Simulation summary

Within r2SCAN+rVV10, C14H15BrClN3O3 (P-1) is found to have an average C Bader charge of 0.39 e, an average H Bader charge of 0.09 e, an average O Bader charge of -1.23 e, an average N Bader charge of -0.98 e, an average Br Bader charge of -0.04 e and an average Cl Bader charge of -0.21 e.
orthorhombic InAu3Ba (No. 63) was studied in r2SCAN, where its interband contribution to ε2 at 0.5 eV equals 77, its interband contribution to ε2 at 0.75 eV equals 57, its interband contribution to ε2 at 1 eV equals 44, its interband contribution to ε2 at 1.25 eV equals 28, its interband contribution to ε2 at 1.5 eV equals 25 and its interband contribution to ε2 at 2 eV equals 17.
Within HSE06, K2TlUS4 (P2/m) is found to have a calculated lowest direct bandgap of 1.66 eV.
Within r2SCAN, LaPd2Sn (Pnma) is found to have an interband contribution to ε2 at 0.5 eV of 35, an interband contribution to ε2 at 0.75 eV of 31, an interband contribution to ε2 at 1 eV of 29, an interband contribution to ε2 at 1.25 eV of 33, an interband contribution to ε2 at 1.5 eV of 27 and an interband contribution to ε2 at 2 eV of 20.
WPd2 (Immm) was studied in r2SCAN, where its resistivity–mean free path product along the worst axis equals 18.6 ×10⁻¹⁶ Ω m².
Within r2SCAN, ruthenium-99 Mössbauer spectra of tetragonal Al3Ru4Ti (No. 139) is found to have a chemical isomer shift of Ru relative to ruthenium metal of -0.31 mm/s, a Ru quadrupole coupling constant of 0.08 mm/s, a principal component of the electric field gradient at the ruthenium site of 1.00 ×10²¹ V/m² and a quadrupole asymmetry parameter for ruthenium of 0.32.
Within r2SCAN, monoclinic AlCo2Pr2 (No. 15) is found to have an abs(CQ) for Al of 4.82 MHz and a max. NQR freq. (Al) of 1.40 MHz.
The 99Ru Mössbauer spectrum of MgRuO4 (Pnc2) was studied in r2SCAN, where its chemical isomer shift of Ru relative to ruthenium metal equals 0.25 mm/s, its Ru quadrupole coupling constant equals -0.97 mm/s, its principal component of the electric field gradient at the ruthenium site equals -12.6 ×10²¹ V/m² and its quadrupole asymmetry parameter for ruthenium equals 0.61.
monoclinic Na2LuCO7P (No. 11) was studied in r2SCAN, where its energy above the hull (EAH) equals 40 meV atom⁻¹, its cohesive energy (E_coh) equals 5.64 eV atom⁻¹ and its theoretical density equals 3.87 g/cm3.
Within r2SCAN, tetragonal Ni2Sc5Te (No. 140) is found to have a net magnetization of 0.00 μ_B/atom.
orthorhombic lithium manganese orthosilicate (Li2MnSiO4) (No. 62) was studied in r2SCAN+U, where its abs(CQ) for Mn equals 29.9 MHz, its max. NQR freq. (Mn) equals 8.49 MHz, its principal component of the electric field gradient at the silicon site equals 0.46 ×10²¹ V/m² and its quadrupole asymmetry parameter for silicon equals 0.36.
Within r2SCAN+rVV10, monoclinic C3H8BrNPd (No. 14) is found to have an avg. Bader vol. (N) of 15.3 Å³, an avg. Bader vol. (H) of 5.3 Å³, an avg. Bader vol. (Pd) of 21.0 Å³, an avg. Bader vol. (C) of 10.9 Å³ and an avg. Bader vol. (Br) of 37.4 Å³.
monoclinic VFrP2S7 (No. 5) was studied in r2SCAN+rVV10, where its effective mass of electrons normal to the (100) plane equals 4.0 m_0, its electron effective mass me* along the b direction equals 26 m_0 and its c-axis electron effective mass equals 42 m_0.
trigonal VLiCs2Cl6 (No. 164) was studied in r2SCAN+U+rVV10, where its incompressibility equals 20 GPa.
The 189Os Mössbauer spectrum of Th2OsI2 (R-3m) was studied in r2SCAN+rVV10, where its Os IS (vs. 189Ir source) equals -3.35 mm/s.
Within HSE06, rhombohedral NpU3Tl3S8 (No. 166) is found to have a calculated bandgap Eg for a single spin orientation of 2.96 eV.
Within r2SCAN+U, CePaMoO6 (P-31c) is found to have a net magnetization of 0.33 μ_B/atom.
orthorhombic Co3Mn2Cr (No. 65) was studied in r2SCAN, where its volume magnetization μ0M equals 1.87 T and its spin polarisation at the Fermi level equals 85 %.
Remeika phase Sn13Co4Nd3 (No. 223) was studied in r2SCAN (remark: metallic, and in good metals electrons carry most of the heat), where its Pugh's ratio B/G equals 1.82, its longitudinal wave speed cL equals 4.27 km s⁻¹, its transverse elastic wave velocity vt equals 2.40 km s⁻¹, its Debye sound velocity vD equals 2.67 km s⁻¹, its T_Debye equals 284 K and its amorphous limit of the lattice thermal conductivity equals 0.64 W/m-K.
cubic Cr4Cu3AgO12 (No. 204) was studied in r2SCAN+U, where its density of electronic states at εF equals 0.35 per eV per atom.
orthorhombic C5H5NO5S (No. 19) was studied in HSE06, where its calculated band gap Eg equals 6.25 eV.
Zn3(BO3)2 (P-1) was studied in r2SCAN, where its conduction-band density-of-states effective mass equals 0.45 m_0, its electron effective density of states (Nc) at 300 K equals 7.6e+18 cm^-3, its energy offset of the second conduction band from the first equals 1.68 eV, its effective hole mass equals 3.6 m_0, its DOS effective mass m*_DOS (holes) equals 6.6 m_0 and its Nv at 300 K equals 4.3e+20 cm^-3.
Within r2SCAN, orthorhombic SrAlO4B (No. 56) is found to have an elastic constant C44 of 14.7 GPa, an elastic constant C55 of 13.4 GPa and an elastic constant C66 of 22.6 GPa.
orthorhombic C12H8Br2N4Ni (No. 43) was studied in r2SCAN+rVV10, where its band-gap shift per unit pressure equals -93.2 meV/GPa, its calculated hydrostatic deformation potential of the gap (dE_g/dlnV) equals 1.30 eV, its calculated hydrostatic deformation potential of the lowest direct gap (dE/d ln V) equals 1.85 eV, its fractional change in magnetic moment per fractional change in volume equals 0.01 and its hydrostatic bulk modulus equals 13.9 GPa.
rhombohedral Gd3CmZr4O14 (No. 166) was studied in r2SCAN, where its avg. Bader vol. (Gd) equals 14.7 Å³, its ⟨V_Bader⟩(Cm) equals 17.0 Å³, its avg. Bader vol. (Zr) equals 10.0 Å³ and its avg. Bader vol. (O) equals 14.0 Å³.
monoclinic C12H9CoO4 (No. 15) was studied in r2SCAN+rVV10 shifted to the HSE06 gap, where its long-wavelength index of refraction equals 1.83, its high-frequency dielectric constant ε∞ equals 3.36, its refractive index n (λ = 589 nm) equals 1.88, its long-wavelength refractive-index anisotropy equals 0.123, its Δn(589 nm) equals 0.155 and its Abbe number equals 25.
Within r2SCAN+rVV10, monoclinic SrSbF (No. 11) is found to have an interband contribution to ε2 at 0.5 eV of 23, an interband contribution to ε2 at 0.75 eV of 39, an interband contribution to ε2 at 1 eV of 47, an interband contribution to ε2 at 1.25 eV of 25, an interband contribution to ε2 at 1.5 eV of 13 and an interband contribution to ε2 at 2 eV of 3.9.
Within r2SCAN, orthorhombic Al3Nb2 (No. 43) is found to have an ε1 at 633 nm of 5.8 and an imaginary permittivity ε″ at 633 nm of 18.
Within HSE06, triclinic Mo2CrLiO8 (No. 2) is found to have a largest absolute integrated magnetization in any Cr atomic sphere of 2.41 μ_B. Experimentally, Mo2CrLiO8 (P-1) has an ordered moment of 2.3 μB (for Cr, low-temperature neutron diffraction).
orthorhombic AlMn2Si (No. 47) was studied in r2SCAN, where its incompressibility equals 115 GPa.
Within r2SCAN+rVV10, monoclinic Na5AtBr4 (No. 12) is found to have an occupation n_6p per At atom of 5.7, an astatine 6p band centre (filled states only, valence band top at zero) of -1.10 eV, an occupation n_4p per Br atom of 5.7 and a bromine 4p band centre (filled states only, valence band top at zero) of -2.20 eV.
Within r2SCAN+rVV10, C13H15NO3 (P-1) is found to have an elastic constant C44 of 7.0 GPa, an elastic constant C55 of 13.1 GPa, an elastic constant C66 of 9.6 GPa, an elastic constant C14 of -1.1 GPa, an elastic constant C15 of -8.4 GPa and an elastic constant C16 of 4.5 GPa.